r2SCAN+D3(BJ) gives NbMo2S3Se3 (space group P3m1) (+1% uniaxial strain along [1-100]) a volume of 19.6 A^3/atom.
HSE06 hybrid DFT predicts that Cs2Rb2KCuBi2 (space group R-3m) has a volume of 43.8 A^3/atom.
DFT (PBEsol) predicts that CoCu2Se3 (space group Pmmn, orthorhombic) has a volume of 16.9 A^3/atom.
MACE-MPA-0 (machine-learned potential) predicts that Re3Pd5 (space group Cmmm) has a volume of 15.1 A^3/atom.
DFT (PBEsol) gives La4PtS2Se (space group P2/m, monoclinic) a volume of 25.8 A^3/atom.
HSE06 hybrid DFT predicts that Rh5PtNi4 (space group P3m1) (-2.4% uniaxial strain along [0001]) (remark: doubtful) has a volume of 13.1 A^3/atom.
HSE06 hybrid DFT gives Br2Cl2Cs2F2Ti (space group Fmmm, orthorhombic) a volume of 32.0 A^3/atom.
r2SCAN meta-GGA gives AsNi5Zr (space group P4/mmm, tetragonal) a volume of 13.1 A^3/atom.
DFT (PBEsol) predicts that NNbO2Sr (space group Ima2, orthorhombic) (at 10 gigapascals) has a volume of 12.4 A^3/atom.
r2SCAN+D3(BJ) predicts that Mo3Se6Te2Ti (space group Imm2, orthorhombic) (+1.5% isotropic strain within the (010) plane) has a volume of 22.4 A^3/atom.
HSE06+D3 predicts that Be2F3I (space group Cm, monoclinic) (ε_[010] = +1%, uniaxial) has a volume of 20.3 A^3/atom.
DFT (PBEsol) predicts that Cu7O12Sr (space group Im-3, cubic) has a volume of 9.6 A^3/atom.
PET-OMat-S (machine-learned potential) gives BaCuGe2Zn (space group I-4m2, tetragonal) a volume of 21.3 A^3/atom.
DFT (PBEsol) gives C2CaGeO6 (space group R-3, rhombohedral) a volume of 12.0 A^3/atom.
In experiments on CO2 (Pa-3), the volume is 14.82 Å³/atom (150 K, diffraction). DFT-LDA gives CO2 (space group P42/mnm, tetragonal) a volume of 12.1 A^3/atom.
PET-OMat-S (machine-learned potential) predicts that Mo3NiPt2Si3 (space group P3m1, trigonal) has a volume of 16.5 A^3/atom.